{"formula": "K2TaNbO6", "sg": "P4/mmm, #123", "case": "+1.8% shear strain between [001] and [100]", "xc": "DFT-PBEsol", "mean nearest-neighbour distance [Å]": 2.152, "shortest center-to-vertex distance in the O coordination polyhedron [Å]": 1.992, "distance from O to its farthest first-shell neighbor [Å]": 1.996}
{"formula": "TiSiC2", "sg": "P3m1, #156", "case": "-1.2% biaxial strain in the (0001) plane", "xc": "GLLB-SC", "harmonic mean of the directional hole effective masses [m_0]": 1.257}
{"formula": "ordered Hg0.5Zn0.5Se", "sg": "R3m, #160", "xc": "Stillinger-Weber (force field)", "remark": "without LO-TO splitting", "highest Γ-point phonon frequency [cm⁻¹]": 317}
{"formula": "ordered Hf0.5Zr0.5O2", "sg": "Cmmm, #65", "case": "at 4 GPa", "xc": "DFT-PBEsol", "theoretical energy band gap [eV]": 3.7}
{"formula": "Pb2Zn2SeTe3", "sg": "R3m, #160", "xc": "DFT-PBEsol", "electron effective mass m* [m_0]": 0.44}
{"formula": "MgCdZn2O4", "sg": "I4/mmm", "xc": "MACE-MPA-0 (machine-learned potential)", "shear modulus (VRH average) [GPa]": 59.45, "E_Hill [GPa]": 157.2, "highest phonon frequency at q = 0 for the cell used in the calculation [cm⁻¹]": 529.1, "energy relative to the P4/mmm ordering [meV atom⁻¹]": 2.250}
{"formula": "BaAl2NbO6", "sg": "R32, #155", "xc": "DFT-PBEsol", "remark": "doubtful", "mean bond length between the Nb site and its 3 nearest neighbours [Å]": 2.013}
{"formula": "face-centered cubic platinum", "xc": "DFT-PBEsol", "density of states N(E) averaged over approximately EF ± 0.2 eV [states/eV per atom]": 1.777, "Fermi-surface average of vF [10⁵ m/s]": 4.330, "shear modulus (VRH average) [GPa]": 68.71, "E_Hill [GPa]": 191.2, "elastic constant C11 [GPa]": 364.3, "elastic constant C12 [GPa]": 257.1, "lab value": "shear modulus 64 GPa (approximate, sample dependent), Young's modulus 165 GPa (298 K), C11 346.7 GPa (cubic, single crystal), C12 251 GPa (fcc)"}
{"formula": "WReS2Se2", "sg": "P3m1, #156", "xc": "DFT (LDA)", "total magnetic moment per atom [μ_B/atom]": 0.0}
{"formula": "simple hexagonal tin", "xc": "TPSS", "cell volume per atom [Å^3/atom]": 28, "lab value": "Sn (I41/amd): volume 27.05 Å³/atom (diffraction)"}
{"formula": "CuGaCd", "sg": "Pmmm", "xc": "DFT-r2SCAN", "density of states N(E) averaged over approximately EF ± 0.2 eV [states/eV per atom]": 0.293, "Fermi-surface average of vF [10⁵ m/s]": 10.87}
{"formula": "VZn3", "sg": "Pm-3m, #221", "xc": "DFT-PBE", "density of states N(E) averaged over approximately EF ± 0.2 eV [states/eV per atom]": 0.504, "Fermi-surface average of vF [10⁵ m/s]": 3.584}
{"formula": "ZrTaCoSi2", "sg": "I-4m2, #119", "xc": "PET-OMat-S (machine-learned potential)", "ΔHf [eV/atom]": -0.5}
{"formula": "NiSnI6", "sg": "R3, #146", "xc": "rev-vdW-DF2", "maximum site-projected spin moment [Bohr magnetons]": 1.167}
{"formula": "rhombohedral rubidium germanium iodide", "sg": "R3m, #160", "case": "-1.5% biaxial strain in the (10-10) plane", "xc": "PET-MAD-S 1.6 (machine-learned potential)", "strain energy per atom [meV atom⁻¹]": 0.884, "mean in-plane normal stress in the tension-positive convention [GPa]": -0.226}
{"formula": "LiV2P2O8", "sg": "P21, #4", "xc": "PBE+U", "maximum site-projected spin moment [Bohr magnetons]": 2.670}